GeB2O4 [R-3] by HSE06 => calculated lowest direct bandgap 5.09 eV, calculated SOC-corrected band gap 4.40 eV
ilmenite-type magnesium metagermanate [R-3] by a hybrid's calculation of manganese's light (HSE06 ΔSCF on r2SCAN+U's structure, scaled to measurement) => luminescence energy of divalent manganese 1.82 eV
Rb3GdSc2O6 [I-42d] by r2SCAN (remark: the magnetic order is undecided) => largest site-resolved magnetic moment 6.80 μ_B, magnetisation μ0M 0.34 T, energy change from FM to the most stable non-FM ordering 0.0 meV per magnetic atom
(01-11)-oriented Li7MgBi surface [P3m1] by r2SCAN+rVV10 => surface formation energy 0.64 J m-2
Ta2ReC2 [I4/mmm] by PBEsol => bulk elastic modulus 327 GPa
niobium(II) sulfide (NbS) [P-6m2] by r2SCAN => calculated band gap Eg 0.00 eV
Be7HgPo8 [C2] by HSE06 => calculated band gap Eg 1.74 eV
barium hafnium sulfide (BaHfS3) [Pnma] by r2SCAN+rVV10 => mass per unit volume 5.62 g cm⁻³, formation energy with respect to competing phases -27 meV atom⁻¹, cohesive energy 5.79 eV/atom
SrTh3N4 [R-3m], (01-18) surface by r2SCAN => work function Φ 2.22 eV
MoCu2Zn6Sn7As16 [P-4] by r2SCAN+rVV10 => formation energy from the elements -0.13 eV/atom
CsRh2Al9 [P6/mmm] by r2SCAN => bulk elastic modulus 78 GPa
Zr28Ti8In8Pb5SnC20Bi6Te [Cm] by PBEsol => volume per atom 18.5 Å^3/atom
Ti2SnO6 [P-31m] by HSEsol => formation energy from the elements -2.74 eV/atom
Co6B2As [Immm] by r2SCAN => mass per unit volume 8.60 g cm⁻³, formation energy with respect to competing phases 112 meV atom⁻¹, cohesive energy 4.91 eV/atom, density of states at the Fermi energy 0.52 per eV per atom
tritin tetraoxide (Sn3O4) [P42/mbc] by r2SCAN+rVV10 => volume per atom 16.4 Å^3/atom
Ir2CuP2Cl [I4/mmm] by r2SCAN => formation energy from the elements -0.54 eV/atom